Computed values

ordered AuIn0.5Ga0.5Se2 (I-42m, No. 121) by optB88-vdW -> volume per atom 27 A^3/atom
CrF6Y (R-3, No. 148), biaxially strained by -4.5% in the (0001) plane by PBE0 -> volume per atom 16 A^3/atom
Ta3AlC2 (P63/mmc) by PET-OMAD-S (machine-learned potential) -> volume per atom 13 A^3/atom [measured: volume = 13.32 Å³/atom (293 K, diffraction)]
BeS3Zn2 (P3m1, No. 156) by DFT-PBEsol -> volume per atom 17 A^3/atom
Ga2MnSe4 (I-42m, No. 121) by DFT-r2SCAN -> volume per atom 25 A^3/atom [measured: Ga2MnSe4 (I-4): volume = 24.76 Å³/atom (diffraction)]
Ta3Pb (P4/mmm) by DFT-HSE06 -> volume per atom 19 A^3/atom
ordered Mg0.5Cd0.5Te (P-4m2, No. 115) by DFT-r2SCAN -> volume per atom 34 A^3/atom
Pb4S5Sn (R-3m, No. 166) by DFT-r2SCAN -> volume per atom 26 A^3/atom
AsCs2F6Rb (Fm-3m, No. 225), [110] axis strained uniaxially by -0.8% by DFT-HSE06 -> volume per atom 21 A^3/atom
BrCsHgI2 (P2_1/m, No. 11) by DFT-PBEsol -> volume per atom 45 A^3/atom
CaMg3O4 (Pmmm, No. 47) by SevenNet-0 (machine-learned potential) -> volume per atom 11 A^3/atom
Al3PtTi2 (P3m1, No. 156) by DFT-r2SCAN -> volume per atom 16 A^3/atom